DFT results

When BiCuOS (P4/nmm) is calculated with HSE, the computed least direct gap is 1.58 eV, the computed band gap with spin-orbit coupling is 1.00 eV, the density is 8.31 g/cm³ and the energy above competing phases is -37 meV/atom. Measurements on it find a band gap of 1.1 eV (tetragonal ZrCuSiAs type, powder, 300 K, UV-Vis diffuse reflectance).
We ran r²SCAN on Ti$_4$Rh$_4$InSb$_3$ (P-43m, #215) and found that its volume is 19.1 Å³ per atom.
We ran r2SCAN+rVV10 on interstitial Be in Cd2ZnSe2S (Cmc21) (remark: with one Zn atom pushed out of its site, with the framework broken) and found that its binding energy of one added Be atom is -2.13 eV.
We ran r2SCAN+rVV10 on CaSb$_2$ (P2$_1$/m, #11) and found that its volume is 28.7 Å³ per atom.
When Ta2Ni3Ru3 (Pmmm) is calculated with r²SCAN, the volume is 13.3 Å³ per atom.
We ran HSE on Ho$_2$Ge$_2$O$_7$ pyrogermanate (remark: 4f levels left out) and found that its computed least direct gap is 5.77 eV and its computed band gap with spin-orbit coupling is 5.77 eV.
When Mn$_2$CoGe (Imm2, #44) is calculated with r²SCAN, the energy of formation is -0.14 eV per atom.
When a (110)-oriented surface of CuCd$_2$GaTe$_4$ (I-42m, #121) is calculated with band alignment (HSE06, as a correction to r2SCAN+rVV10), the limiting barrier from InP by HSE06 is -0.15 eV, the barrier for holes from InP by HSE06 at the most stable face is -0.15 eV and the barrier for electrons from InP by HSE06 at the most stable face is 0.06 eV.
We ran r2SCAN+rVV10 on CaLaMgTaO6 (Pc) and found that its net moment is 0.00 μB per atom.
When a (010)-oriented surface of Pb$_2$GeTe$_2$Se$_2$ (P2$_1$/m, #11) is calculated with r2SCAN+rVV10, the surface energy is 0.31 J/m².
When a V$_{\mathrm{O}}^{×}$ center in afwillite (Ca$_3$Si$_2$O$_6$(OH)$_2$·2H$_2$O) is calculated with r²SCAN, the change of the net moment by a vacancy is 0.00 μB.
When Rb$_4$MgBr$_6$ (R-3c, #167) is calculated with r2SCAN+rVV10, the density is 3.66 g/cm³, the energy above competing phases is -9 meV/atom and the cohesive energy is 3.21 eV/atom.
When Sr$_3$Ta$_4$O$_{12}$F$_2$ (R-3m, #166) is calculated with HSE, the computed band gap is 4.96 eV.
We ran r²SCAN on Cu15Al4Ge (P4/mmm) and found that its mean energy of a set of vacancies is 0.63 eV.
When 2H-AgCoO$_2$ (P6$_3$/mmc, #194) is calculated with HSE, the computed least direct gap is 3.49 eV and the computed band gap with spin-orbit coupling is 2.76 eV.
We ran r²SCAN on Mn$_2$VGe (Fm-3m, #225) and found that its density is 6.95 g/cm³, its energy above competing phases is 1 meV/atom, its cohesive energy is 3.99 eV/atom and its states at Fermi level is 0.24 per eV per atom.
When a (100)-oriented surface of Hg$_3$BeTe$_4$ (P-43m, #215) is calculated with HSE06, as a correction to r2SCAN+rVV10, the ionisation energy by HSE06 is 5.07 eV and the electron affinity by HSE06 is 3.98 eV.
We ran r2SCAN+rVV10 on a (20-1)-oriented surface of ordered TiGe$_{0.25}$Si$_{1.75}$ (P-1, #2) and found that its work function is 4.53 eV.
We ran r2SCAN+rVV10 on Mg2ZnO3 (P-3m1) and found that its computed band gap is 3.91 eV.
We ran r²SCAN on a (110)-oriented surface of Ca$_3$NCl$_3$ (I4$_1$32, #214) and found that its surface energy is 0.36 J/m².
We ran r²SCAN on a (101)-oriented surface of Ba$_2$MnSi$_2$O$_7$ (P-42$_1$m, #113) and found that its ionization potential is 3.70 eV.
We ran r2SCAN+rVV10 on a (211)-oriented surface of tausonite (SrTiO$_3$) and found that its surface energy is 1.48 J/m².
When DyCuOSe (P4/nmm, #129) is calculated with HSE (remark: 4f levels left out), the computed band gap is 2.40 eV.
When TaZn$_2$Ga (P4/mmm, #123) is calculated with r²SCAN, the computed band gap is 0.00 eV.
We ran RPBE on a (110)-oriented surface of B2 RuGa (Pm-3m, #221) and found that its adsorption energy of N by RPBE is -0.06 eV.
When CuZnGaTe$_3$ (Cm, #8) is calculated with the study of doping limits (r2SCAN, against HSE06's band edges), the n-type doping limit below the conduction-band bottom is 0.52 eV and the p-type doping limit above the valence-band top is -0.14 eV.
When Hg$_2$CdTeSe$_2$ (Cmc2$_1$, #36) is calculated with HSE, the computed band gap is 0.45 eV.
When a (100)-oriented surface of Ba$_6$Au$_3$Sb (P2$_1$/m, #11) is calculated with r²SCAN, the surface energy is 0.39 J/m².
When a (010)-oriented surface of Ag$_5$Au$_5$Zn$_2$ (C2/m, #12) is calculated with r²SCAN, the surface energy is 1.02 J/m².
We ran r²SCAN on PdBi$_3$ (Im-3, #204) and found that its density is 10.09 g/cm³, its energy above competing phases is 27 meV/atom, its cohesive energy is 2.86 eV/atom and its states at Fermi level is 0.50 per eV per atom.
We ran DD-r2SCANH with spin-orbit coupling on La(HCO$_2$)$_3$ (R3m, #160) and found that its excess of the least direct gap over the band gap by DD-r2SCANH is 0.09 eV.
We ran the study of a defect (r2SCAN, along one configuration coordinate) on a Nb$_{\mathrm{Ta}}$ center in Li$_5$TaO$_5$ (C2/m, #12) and found that its width of the defect's emission band at half its height, at 300 K is 0.80 eV and its defect's Huang-Rhys factor is 24.6.